DFT results

tetragonal Al2MgO6Zr (P4/mmm, No. 123)
functional: PBEsol
second-order elastic constant C33: 375.1 GPa
second-order elastic constant C44: 99.14 GPa
Poisson's ratio (Voigt–Reuss–Hill average): 0.257
v_L (polycrystal): 8.952 km/s
polycrystalline shear wave velocity: 5.120 km/s
Debye temperature from elastic constants: 799.9 K

wurtzite CdSe (P63mc, No. 186)
functional: PBE
second-order elastic constant C33: 74.99 GPa
second-order elastic constant C44: 12.87 GPa
Poisson's ratio (Voigt–Reuss–Hill average): 0.352
v_L (polycrystal): 3.486 km/s
polycrystalline shear wave velocity: 1.666 km/s
Debye temperature from elastic constants: 180.4 K
lab value: C33 = 83.6 GPa (hexagonal, single crystal, constant electric field), C44 = 13.2 GPa, Poisson's ratio = 0.37, longitudinal speed of sound = 3.86 km/s (single crystal, 300 K, piezoelectrically active mode), transverse speed of sound = 1.59 km/s, Debye temperature = 180 K

trigonal AlIn3N4 (P3m1, No. 156)
functional: PBEsol
second-order elastic constant C33: 274.2 GPa
second-order elastic constant C44: 52.40 GPa
Poisson's ratio (Voigt–Reuss–Hill average): 0.318
calculated Vickers hardness (empirical relation): 9.247 GPa
v_L (polycrystal): 6.058 km/s
polycrystalline shear wave velocity: 3.132 km/s

rutile (O2Ti)
functional: PBEsol
second-order elastic constant C33: 497.9 GPa
second-order elastic constant C44: 118.7 GPa
Poisson's ratio (Voigt–Reuss–Hill average): 0.292
lab value: C33 = 483.95 GPa (rutile, single crystal, 298 K), C44 = 123.8 GPa (single crystal, 300 K), Poisson's ratio = 0.28 (rutile)

SiSn (P3m1)
functional: r2SCAN
second-order elastic constant C33: 147.3 GPa
second-order elastic constant C44: 32.81 GPa
Poisson's ratio (Voigt–Reuss–Hill average): 0.229
calculated Vickers hardness (empirical relation): 6.350 GPa
v_L (polycrystal): 5.163 km/s
polycrystalline shear wave velocity: 3.060 km/s

SbTaS4 (P-6m2)
functional: LDA
second-order elastic constant C33: 58.89 GPa
second-order elastic constant C44: 4.41 GPa

trigonal Al2N3Y (P-3m1, No. 164)
functional: PBE
second-order elastic constant C33: 475.7 GPa
second-order elastic constant C44: 118.9 GPa
Poisson's ratio (Voigt–Reuss–Hill average): 0.258
v_L (polycrystal): 8.532 km/s
polycrystalline shear wave velocity: 4.870 km/s
Debye temperature from elastic constants: 735.5 K

KSrBr3 (P4/mbm), on the lattice of KSrCl3
functional: PBE
second-order elastic constant C33: 95.39 GPa
second-order elastic constant C44: 5.63 GPa
Poisson's ratio (Voigt–Reuss–Hill average): 0.396

trigonal SeTe2Zn3 (P3m1, No. 156)
functional: LDA
second-order elastic constant C33: 101.5 GPa
second-order elastic constant C44: 20.71 GPa
Poisson's ratio (Voigt–Reuss–Hill average): 0.323
v_L (polycrystal): 3.990 km/s
polycrystalline shear wave velocity: 2.040 km/s
Debye temperature from elastic constants: 229.9 K

rutile HfO2 (P42/mnm)
functional: PBE
remark: doubtful
second-order elastic constant C33: 466.5 GPa
Poisson's ratio (Voigt–Reuss–Hill average): 0.289
v_L (polycrystal): 6.196 km/s
lab value: HfO2 (phase not stated): Poisson's ratio = 0.25 (bulk value)

tetragonal GaInN2 (P-4m2, No. 115)
functional: LDA
second-order elastic constant C33: 235.3 GPa
second-order elastic constant C44: 109.7 GPa
Poisson's ratio (Voigt–Reuss–Hill average): 0.303
calculated Vickers hardness (empirical relation): 11.65 GPa
v_L (polycrystal): 6.342 km/s
polycrystalline shear wave velocity: 3.370 km/s

tetragonal Ba2CaO6W (I4/m, No. 87)
functional: vdW-DF-C09
second-order elastic constant C33: 239.7 GPa
second-order elastic constant C44: 28.52 GPa
Poisson's ratio (Voigt–Reuss–Hill average): 0.318

trigonal AlAsGaP3 (P3m1, No. 156)
functional: PBEsol
second-order elastic constant C33: 109.6 GPa
second-order elastic constant C44: 43.63 GPa

Al2AsSb (P3m1)
functional: PBE
second-order elastic constant C33: 120.9 GPa
second-order elastic constant C44: 26.41 GPa

hexagonal BaSi2 (P6/mmm, No. 191)
functional: PBE
second-order elastic constant C33: 89.47 GPa
second-order elastic constant C44: 41.70 GPa
Poisson's ratio (Voigt–Reuss–Hill average): 0.322
v_L (polycrystal): 4.184 km/s
polycrystalline shear wave velocity: 2.143 km/s
Debye temperature from elastic constants: 242.4 K
lab value: BaSi2 (Pnma): longitudinal speed of sound = 4.1 km/s (measured sound velocity), Debye temperature = 260 K

ilmenite-type MgSnO3 (R-3)
functional: r2SCAN+D3(BJ)
second-order elastic constant C33: 251.1 GPa
second-order elastic constant C44: 79.71 GPa
Poisson's ratio (Voigt–Reuss–Hill average): 0.275
v_L (polycrystal): 7.020 km/s
polycrystalline shear wave velocity: 3.910 km/s
Debye temperature from elastic constants: 579.8 K